According to HSEsol, Cs20BiAs3S16F8 (Cm) has a calculated bandgap of 2.76 eV. According to r2SCAN, Sr4AgO6 (P-1) has a calculated bandgap of 0.35 eV. According to HSE06, Rh5AgIn6 (Pmmm) has a calculated bandgap of 0.00 eV. According to HSE06, IrPt4Cu9Ga2 (Cmmm) has a calculated bandgap of 0.00 eV. At the HSE06 level, Ba4HfO6 (R-3c) shows a calculated bandgap of 4.51 eV. According to r2SCANh, Cd15SnGe16N32 (P1) (nonmagnetic calculation) has a calculated bandgap of 0.93 eV. According to r2SCAN+rVV10, B2AsP (I-42d) has a calculated bandgap of 1.33 eV. At the HSE06 level, TlScS2 (R-3m) shows a calculated bandgap of 1.28 eV. Experimentally, TlScS2 (P63/mmc) has a band gap of 1.51 eV (optical). According to HSE06, CaB2O4 (Pbcn) has a calculated bandgap of 7.13 eV. At the HSE06 level, Cs2LiAlAs2 (Ibam) shows a calculated bandgap of 2.15 eV. At the HSE06 level, Ba2MgH6 (P-3m1) shows a calculated bandgap of 3.89 eV. At the r2SCAN+rVV10 level, Cs2(S7O22)(SO3) (P1) shows a calculated bandgap of 4.94 eV. At the HSE06 level, Mg15OsBr6Cl26 (C2/m) shows a calculated bandgap of 3.75 eV. At the DD-r2SCANH with spin-orbit coupling level, LaRhO3 (Pnma) shows a calculated bandgap of 1.73 eV. Experimentally, it has a band gap of 1.35 eV. At the HSE06 level, Ba2CaAs2 (P2_1/c) shows a calculated bandgap of 2.09 eV. According to HSE06, Sc2Si2O7 (scandium disilicate) (P4_12_12) has a calculated bandgap of 6.54 eV.